First-principles data

Within PET-OMAD-S (machine-learned potential), tetragonal AlIn2YN4 in I4/mmm (remark: without LO-TO splitting) is found to have a highest-frequency Γ mode without LO–TO splitting of 593 cm^-1.

monoclinic ZnMn2CdTe4 in Cm was studied in PBEsol, where its maximum atom-resolved spin moment equals 4.259 μB.

In3GaAs4 in Amm2 (at 2 GPa) was studied in MACE-MPA-0 (machine-learned potential), where its average volume per atom equals 27.3 A^3/atom.

Within r²SCAN+D3(BJ), trigonal Al3PAs2 in P3m1 is found to have a hole conductivity effective mass (directional harmonic mean) of 0.303 m_e, a Hill-averaged shear modulus G_H of 47.11 GPa, a Young's modulus (Voigt–Reuss–Hill average) of 118.9 GPa, a stiffness matrix element C11 of 155.2 GPa and a stiffness matrix element C12 of 52.05 GPa.

trigonal Ni2Co4FeMn in P3m1 ((0001) in-plane biaxial strain of +2%, no out-of-plane cell relaxation) was studied in MEAM (force field), where its ΔE vs. the undeformed cell equals 11.73 meV atom⁻¹ and its mean in-plane stress (negative in compression) equals 7.906 GPa.

Within HSE06, 4H-SnS2 (under biaxial strain of -1.6% in the (0001) plane) is found to have a calculated lowest direct bandgap of 2.287 eV. Measurements on unstrained SnS2 (CdI2 type, P-3m1) find a smallest direct gap of 2.88 eV (single crystal, forbidden direct transitions, optical absorption).

Within GFN1-xTB (tight binding), monoclinic GeSi3 in Cm (+2% axial strain in the [001] direction) is found to have a calculated lowest direct bandgap of 0.409 eV.

Within PET-OMat-S (machine-learned potential), monoclinic NiPd2RuSi4 in Pm is found to have a Hill-averaged shear modulus G_H of 74.88 GPa and a Young's modulus (Voigt–Reuss–Hill average) of 194.9 GPa.

Within PBE0, cubic SrF2 in Fm-3m (-1.5% biaxial strain in the (001) plane) is found to have a calculated electronic band gap of 9.86 eV.

Within r²SCAN+D3(BJ), wurtzite GaN in P63mc is found to have an average volume per atom of 11.3 A^3/atom. Measurements on it find a volume of 11.52 Å³/atom (diffraction).

Within HSE06@PBE, 2H-WSSe in P63mc (under biaxial strain of +2% in the (0001) plane) is found to have a calculated electronic band gap of 1.22 eV. In the lab, WSSe (P3m1) shows an optical gap of 1.84 eV (film, 1 layer, photoluminescence band centre).

orthorhombic Al3GaAs4 in Amm2 (under biaxial strain of -2.4% in the (100) plane) was studied in GFN1-xTB (tight binding) (remark: without LO-TO splitting), where its highest-frequency Γ mode without LO–TO splitting equals 359 cm^-1.

trigonal Cd8S7Se in P3m1 (+3% axial strain in the [1-100] direction) was studied in PBEsol+D3(BJ), where its average volume per atom equals 24.9 A^3/atom.

monoclinic AuAsP2Se7 in C2 was studied in PBEsol, where its conduction-band effective mass equals 0.39 m_e.

cubic Zn5Ca in F-43m was studied in PET-MAD-S 1.6 (machine-learned potential), where its formation energy from the elements equals -0.14 eV atom⁻¹. Experimentally, Zn5Ca (ξ, P6/mmm) has a formation enthalpy of -138.1 kJ/mol.

RbCaInP2 in P-4m2 (+2.4% biaxial strain in the (001) plane, other dimensions held) was studied in MACE-MPA-0 (machine-learned potential), where its lowest zone-centre optic mode frequency (negative when imaginary) equals 37.53 cm^-1.